DFT results

compound, space group, case, expt., functional, remark, result
(11-20) La2CoRhO6 surface, R-3, thickness t = 5.6 Å, -, HISS, doubtful: this k-mesh is coarse for a metal, electron affinity 4.2 eV
(101) Nb5Ga3 surface, I4/mcm, thickness t = 6.8 Å, -, r2SCAN, -, work function 3.9 eV
thallium gallium diselenide (TlGaSe2), I4/mcm, "(100) face, thickness t = 15.9 Å", -, PBEsol, -, electron affinity 5.0 eV
ScMnFe4, F-43m, "neutral Fe on the Mn site (FeMn), 24-atom host supercell, chemical potentials taken from the elemental phases", -, r2SCAN, -, defect formation energy -0.1 eV
Hg6SSe2Te3, P1, "neutral Te vacancy (VTe) (site 1 of 3), 36-atom host supercell, chemical potentials taken from the elemental phases", -, PBEsol, -, defect formation energy 1.5 eV
CaLa4Au5, P4/mmm, "(110) surface, 10.4 Å film", -, r2SCAN+SOC, -, density of states within about 0.2 eV of the Fermi level 0.785 states/eV per atom
CdZn4S5, Imm2, "(100) surface, 7.7 Å film", -, PET-MAD-S 1.6 (machine-learned potential), -, surface energy 0.5 J/m²
SrZnO2, Pna21, "(010) surface, 10.8 Å film", "SrZnO2 (Pnma): band gap 3.95 eV (nanostructure, optical absorption edge)", HISS, -, computed band gap 4.1 eV
TiCuAl5, R3m, "Sn on the Al site (SnAl) (site 4 of 5), on 1 of 20 sublattice sites", -, HSE06, -, density of states within about 0.4 eV of the Fermi level 0.480 states/eV per atom
La2Ni4AlP3, P-4m2, "neutral P vacancy (VP) (4-fold site), 30-atom simulation cell", -, HSE06, -, density of states within about 0.4 eV of the Fermi level 0.447 states/eV per atom
V2Mo3Cr4, P-3m1, -, -, SCAN+rVV10, -, density of states within about 0.2 eV of the Fermi level 0.503 states/eV per atom
Hf7ZrN6, Pm, "neutral O interstitial, 28-atom cell", -, PBEsol, -, density of states within about 0.4 eV of the Fermi level 0.334 states/eV per atom
Mn2Pt5Zn, -, "(100) slab, roughly 8 Å in thickness, a {110} face of the cubic parent, outermost manganese substituted with chromium", -, r2SCAN, -, density of states within about 0.2 eV of the Fermi level 0.785 states/eV per atom; spin polarisation near the Fermi level 24.05 %; largest spin moment on one atom 4.135 μB
Cs2MgFeH6, P-3m1, -, -, PET-OMat-S (machine-learned potential), -, energy of formation -0.3 eV per atom
Y2IrGe, -, "(010) slab, ~8 Å thick, indexed on the ordered crystal's axes, outermost Ir replaced by Rh", -, MVS, -, work function 3.5 eV
(100) YPdAs surface, Pnma, thickness t = 3.5 Å, -, HSE06, -, ionization potential 2.5 eV
silver indium selenide (AgInSe2), R-3m, "As on the In site (AsIn), on 1 of 7 sublattice sites", -, r2SCAN, -, lattice constant a 3.946 Å; lattice constant c 19.89 Å; mean distance from the doped site to its 6 nearest neighbours 2.741 Å; change in volume per atom -0.936 %
WTi3Mo2C6, C2/m, -, -, PBEsol, -, bulk modulus 321 GPa
InGa2P3, Pm, "Se on the P site (SeP) (site 6 of 6), on 1 of 12 sublattice sites", -, MACE-MPA-0 (machine-learned potential), -, substitution energy -0.2 eV
(11-20) MgPbSnS3 surface, P3m1, thickness t = 9.9 Å, -, PBEsol, -, electron affinity 3.7 eV
NbRu3Ge2, P4/mmm, -, -, PET-OMAD-S (machine-learned potential), -, volume 14 Å³ per atom
(10-10) LiYCu2P2 surface, P-3m1, thickness t = 13.6 Å, -, r2SCAN, -, surface energy 1.6 J/m²
(010) TiRuSi surface, Pnma, thickness t = 3.9 Å, -, HSE06, -, computed band gap 0.0 eV
BiAsSe3, -, "neutral Se vacancy (VSe) (next to 3 As) in a sheet, 45-atom simulation cell", -, PBEsol, -, height between the outermost atoms 6.899 Å; mean outward shift of the defect site's first shell of neighbours 0.250 Å; largest shift of a host atom 0.345 Å
(110) U2PtC2 surface, I4/mmm, thickness t = 7.4 Å, -, PBEsol, -, net moment 0.6 μB per atom
ordered Cu2CdSiTe3.5Se0.5, P1, -, -, r2SCAN, -, energy of formation -0.2 eV per atom
delafossite copper indium oxide, -, "As on the In site (AsIn), on 1 of 7 sublattice sites", -, HSE06, -, computed widest gap near the Fermi level 2.402 eV; computed gap between filled and empty levels 2.402 eV
(11-20) HfAuAl surface, P-6m2, thickness t = 8.8 Å, -, MS1, -, density of states within about 0.2 eV of the Fermi level 0.814 states/eV per atom
(110) Ti2TaGe surface, P4/mmm, thickness t = 9.4 Å, -, r2SCAN+SOC, -, density of states within about 0.2 eV of the Fermi level 0.916 states/eV per atom
Sc2RhPd, Immm, -, -, r2SCAN, -, lattice constant a 4.608 Å; lattice constant b 4.611 Å; lattice constant c 6.474 Å; density 7.224 g/cm³; mean distance to the nearest neighbour 2.816 Å; mean distance from Sc to its 8 nearest neighbours 2.816 Å
NaAcFeH6, P3m1, "neutral H vacancy (VH) (site 2 of 2), 27-atom simulation cell", -, r2SCAN, doubtful, largest spin moment on one atom 0.409 μB
ordered WSe0.5Te1.5, Cm, "free-standing 2D crystal, thickness of 2 layers", -, HSEsol, doubtful, electron affinity 3.5 eV